How well do first-principles methods describe CeSiO4 (I41/amd)?

### Lattice constant a
| source | value | notes |
|---|---|---|
| r²SCAN | 6.989 Å | calculated |
| GGA-PBE | 7.054 Å | calculated |
| HSE | 6.961 Å | calculated |
| expt. | 6.944 Å | 295 K, synchrotron powder XRD |
| expt. | 6.96 Å | zircon, powder, 300 K, high-pressure synchrotron XRD |
| expt. | 6.956 Å | diffraction |

### Bulk modulus
| source | value | notes |
|---|---|---|
| r²SCAN+rVV10 | 174 GPa | calculated |
| AFQMC on the volume (with the RPA's size correction and r²SCAN's curve) | 192.7 GPa | calculated |
| r²SCAN | 168 GPa | calculated |
| GGA-PBE | 147 GPa | calculated |
| r²SCAN+U | 169 GPa | calculated |
| HSE | 177 GPa | calculated |
| expt. | 171 GPa | zircon, powder, 300 K, high-pressure synchrotron XRD |

### Volume
| source | value | notes |
|---|---|---|
| AFQMC on the volume (with the RPA's size correction and r²SCAN's curve) | 12.49 Å³/atom | calculated |
| SevenNet-l3i5 (machine-learned potential) | 13.02 Å³/atom | calculated |
| MACE-MPA-0 (machine-learned potential) | 13.04 Å³/atom | calculated |
| r²SCAN | 12.71 Å³/atom | calculated |
| r²SCAN+rVV10 | 12.61 Å³/atom | calculated |
| HSE | 12.51 Å³/atom | calculated |
| r²SCAN+U | 12.71 Å³/atom | calculated |
| GGA-PBEsol | 12.63 Å³/atom | calculated |
| GGA-PBE | 13.02 Å³/atom | calculated |
| r²SCAN0 | 12.37 Å³/atom | calculated |
| HSEsol | 12.27 Å³/atom | calculated |
| expt. | 12.49 Å³/atom | diffraction |

### Formation energy
| source | value | notes |
|---|---|---|
| r²SCAN+U | -3.426 eV/atom | calculated |
| GGA-PBEsol | -3.185 eV/atom | calculated |
| HSEsol | -3.283 eV/atom | calculated |
| GGA-PBE | -3.108 eV/atom | calculated |
| r²SCAN+rVV10 | -3.391 eV/atom | calculated |
| MACE-MPA-0 (machine-learned potential) | -3.262 eV/atom | calculated |
| SevenNet-l3i5 (machine-learned potential) | -3.1 eV/atom | calculated |
| HSE | -3.177 eV/atom | calculated |
| r²SCAN | -3.347 eV/atom | calculated |
| r²SCAN0 | -3.363 eV/atom | calculated |
| expt. | -1972 kJ/mol, or -3.406 eV/atom | formation enthalpy, powder, 298 K, oxide melt solution calorimetry |

### Lattice constant c
| source | value | notes |
|---|---|---|
| HSE | 6.194 Å | calculated |
| r²SCAN | 6.242 Å | calculated |
| GGA-PBE | 6.277 Å | calculated |
| expt. | 6.195 Å | diffraction |
| expt. | 6.199 Å | 295 K, synchrotron powder XRD |
| expt. | 6.213 Å | zircon, powder, 300 K, high-pressure synchrotron XRD |